Simulation summary

Task: estimate the vdW-DF3-opt2 result for monoclinic CdI2O2Sn2 in C2/m, No. 12.
Answer: mean atomic volume 24.8 A^3/atom

Task: estimate the r2SCAN result for orthorhombic Co2Ge3RhSc3 in Amm2, No. 38.
Answer: lattice parameter along the a axis 3.814 Å, unit cell dimension b 11.15 Å, length of lattice vector c 6.578 Å, density ρ 6.810 g/cm³ and nearest-neighbor distance averaged over all atoms 2.539 Å

Q: What does PET-OMat-S (machine-learned potential) give for rhombohedral Al4CdP4S in R3m, No. 160?
A: The lowest zone-center optical phonon frequency (negative if imaginary) is 49.14 1/cm.

Task: estimate the LDA result for tetragonal LiNbO3 (lithium niobate) in P4mm, No. 99.
Answer: mean atomic volume 12.0 A^3/atom
In the lab, LiNbO3 (R3c) shows a volume of 10.62 Å³/atom (293 K, diffraction).

Q: What does MS-PBEl give for monoclinic C7H4I2Se in P21/m, No. 11 (remark: doubtful)?
A: The directionally averaged hole effective mass (harmonic mean) is 1.562 mₑ.

Task: estimate the PBEsol result for monoclinic Al2GaInO6 in Cm, No. 8 (remark: without LO-TO splitting).
Answer: highest-frequency Γ mode without LO–TO splitting 818 1/cm

Task: estimate the MVS result for rhombohedral AlGeInMgO6 in R3, No. 146.
Answer: theoretical VBM–CBM gap 4.41 eV

Q: What does r2SCAN give for trigonal In2Ni3 in P-3m1, No. 164?
A: The lattice parameter along the a axis is 4.102 Å, the length of lattice vector c is 5.316 Å, the density ρ is 8.698 g/cm³ and the nearest-neighbor distance averaged over all atoms is 2.501 Å.

Q: What does PBEsol+DMFT give for cubic CSiTi3 in Pm-3m, No. 221?
A: The largest long-lived d-shell local moment in the paramagnetic state is 0.186 μ_B, the maximum short-time (τ = 0) d-shell moment is 1.610 μ_B and the mass enhancement m*/m is 1.200.

Q: What does rev-vdW-DF2 give for hexagonal N (nitrogen) in P63/mmc, No. 194 (remark: doubtful: two programs disagree under rev-vdW-DF2)?
A: The mean atomic volume is 22.0 A^3/atom.

Task: estimate the TM result for tetragonal As2La2MnS2Zn in P-4m2, No. 115.
Answer: maximum spin magnetic moment on a single atom 3.798 μ_B

Task: estimate the MACE-MPA-0 (machine-learned potential) result for ScTiP2 in R-3m.
Answer: ΔEf -1.32 eV per atom

Task: estimate the optB88-vdW result for tetragonal AuCu2GaS4 in I-42m, No. 121 (remark: doubtful: it includes the strain energy of another functional's geometry).
Answer: ΔEf -0.40 eV per atom

Q: What does PBEsol give for Nb2Ga3 in Cmcm?
A: The ΔEf is -0.18 eV per atom.

Q: What does DD-RSH-CAM give for YHCl2 in P63/mmc (+0.5% uniaxial strain along [1-100])?
A: The theoretical direct gap Eg,dir is 6.598 eV.

Task: estimate the PBEsol result for monoclinic CdCu2Se2SiTe2 in C2, No. 5 (uniaxial strain ε = -1% along [001]).
Answer: directionally averaged hole effective mass (harmonic mean) 0.136 mₑ, energy relative to the unstrained structure 0.338 meV atom⁻¹ and applied uniaxial stress (σ > 0 for tension) -0.414 GPa

Q: What does PET-OMat-S (machine-learned potential) give for tetragonal Ba2CoKN in P4/mmm, No. 123?
A: The lowest zone-center optical phonon frequency (negative if imaginary) is 27.54 1/cm.

Task: estimate the PET-OMat-S (machine-learned potential) result for Hf2Ir2Co2InZn in P-4m2.
Answer: lowest zone-center optical phonon frequency (negative if imaginary) 77.74 1/cm

Task: estimate the SevenNet-0 (machine-learned potential) result for tetragonal Mg5TiZr4 in P4/mmm, No. 123 (remark: without LO-TO splitting).
Answer: highest-frequency Γ mode without LO–TO splitting 225 1/cm

Task: estimate the PBEsol result for orthorhombic SSn5Te4 in Imm2, No. 44.
Answer: longest center-to-vertex distance in the S coordination polyhedron 2.892 Å

Q: What does r2SCAN give for UBC in Cmcm (+0.8% biaxial strain in the (001) plane)?
A: The mean atomic volume is 11.9 A^3/atom.

Task: estimate the MS-B86bl result for tetragonal Ag5Hf2 in I4/mmm, No. 139.
Answer: electronic density of states near the Fermi level (within about 0.2 eV) 0.355 states/eV per atom

Q: What does r2SCAN+rVV10 give for monoclinic Cl6HgMn in C2/m, No. 12?
A: The net spin moment is 0.38 μ_B/atom.

Q: What does r2SCAN+SOC give for rhombohedral In4SSe in R-3m, No. 166 (external pressure of 1 GPa)?
A: The theoretical VBM–CBM gap is 0.00 eV.